First-principles data

NdRhSn (P-62m) | r2SCAN | V/N: 22.2 Å³ per atom
V2O5 (Cc) | r2SCAN+U | V/N: 13.5 Å³ per atom [measured: V2O5 (Pmmn): volume = 12.65 Å³/atom (diffraction)]
Ni2Cr2Ge2O9 (P-3c1) | r2SCAN+U | V/N: 9.7 Å³ per atom
GdAu3O6 (R-3) | r2SCAN | V/N: 13.1 Å³ per atom
Ga2Se3 (P31) | HSE06 | V/N: 25.4 Å³ per atom [measured: Ga2Se3 (Cc): volume = 24.56 Å³/atom (diffraction)]
Sr3AgHBrF3 (Imm2) | r2SCAN | V/N: 20.8 Å³ per atom
Pb3Te2Se (P-3m1) | r2SCAN+rVV10 | V/N: 32.3 Å³ per atom
ordered Mg0.5Cd0.25Zn0.25S (I-42m) | r2SCAN | V/N: 22.4 Å³ per atom
NF3 (Fd-3) | r2SCAN+rVV10 | V/N: 16.2 Å³ per atom
Hf3C2Cl2 (R-3m) | r2SCAN | V/N: 16.7 Å³ per atom
Mg3Ga2B10 (P6/mmm) | r2SCAN | V/N: 9.3 Å³ per atom
Nb3V3O8 (P21) | r2SCAN+U | V/N: 11.3 Å³ per atom